Simulation summary

We ran mBEEF on PdAgCo₄ (space group P4/mmm) and found that its volume per atom is 12.8 Å³ per atom.

We ran HSE on Hg₂Pb₂SeTe₃ (space group P4̄m2) and found that its volume per atom is 39.4 Å³ per atom.

When Ca₃Sc₃Si₂TaO₁₄ (space group P321) is calculated with MACE-MPA-0 (machine-learned potential), the volume per atom is 13.4 Å³ per atom.

When SnTiCl6 (space group Fm-3m) is calculated with r²SCAN, the volume per atom is 33.9 Å³ per atom.

When CdZn6Se7 (space group R3m) is calculated with HSE, the volume per atom is 23.9 Å³ per atom.

We ran HSE on In₂MgSe₂Te₂ (space group C2) (-1.2% biaxial strain in the (001) plane) and found that its volume per atom is 32.1 Å³ per atom.

We ran LDA on AsO2 (space group Im-3m) and found that its volume per atom is 11.1 Å³ per atom. As measured, AsO2 (Pnma) has a volume of 13.63 Å³/atom (diffraction).

We ran GAM on NpSi₃ (space group P4/mmm) and found that its volume per atom is 14.5 Å³ per atom.

When YSc2Al2N5 (space group R3m) (-2% biaxial strain in the (0001) plane) is calculated with GGA-PBEsol, the volume per atom is 10.3 Å³ per atom.

We ran r²SCAN on MnLa₂BaS₅ (space group I4/mcm) (spins ferromagnetic) and found that its volume per atom is 24.7 Å³ per atom. Experimentally, MnLa2BaS5 (I4/mcm) has a volume of 24.61 Å³/atom (diffraction).

When cubic antiperovskite Ca₃GeO (space group Pm3̄m) is calculated with HSE, the volume per atom is 21.0 Å³ per atom. In the lab, it shows a volume of 21.14 Å³/atom (diffraction).

We ran PET-MAD-S 1.6 (machine-learned potential) on Ba2CuP2 (space group Cmc21) and found that its volume per atom is 29.1 Å³ per atom.

We ran r²SCAN on Al₂Ti₆O (space group P3̄m1) (at 9 GPa) and found that its volume per atom is 14.2 Å³ per atom.

When NaIn4I5 (space group R-3m) (+2.4% biaxial strain in the (0001) plane) is calculated with r2SCAN+rVV10, the volume per atom is 39.8 Å³ per atom.

When CrPt4 (space group P-1) is calculated with GGA-PBEsol, the volume per atom is 14.5 Å³ per atom.

When Ce₂O₂S (space group P3̄m1) (+3% biaxial strain in the (0001) plane) is calculated with SevenNet-l3i5 (machine-learned potential), the volume per atom is 19.1 Å³ per atom.

When W₅NbMo₂ (space group Cmmm) is calculated with r2SCAN+SOC, the volume per atom is 16.1 Å³ per atom.

We ran rev-vdW-DF2 on COSe (space group R3m) (at 1 GPa) and found that its volume per atom is 20.6 Å³ per atom.

We ran BEEF-vdW on BeCaSe₂ (space group I4̄2d) and found that its volume per atom is 22.9 Å³ per atom.

We ran HSE06+D3(BJ) on Al₃BN₂Sb₂ (space group Pm) and found that its volume per atom is 15.2 Å³ per atom.

When TaLiI₆ (space group C2/m) is calculated with rev-vdW-DF2, the volume per atom is 35.8 Å³ per atom.

When ordered GaAs₀.₄Sb₀.₆ (space group I4̄m2) (+1.6% uniaxial strain along [110]) is calculated with MACE-MPA-0+D3(BJ) (machine-learned potential), the volume per atom is 26.4 Å³ per atom.

When tantalum oxide triiodide (space group C2/m) is calculated with r2SCAN+D3(BJ), the volume per atom is 31.4 Å³ per atom.

We ran r²SCAN on IrCaP (space group Pmc2₁) and found that its volume per atom is 19.4 Å³ per atom.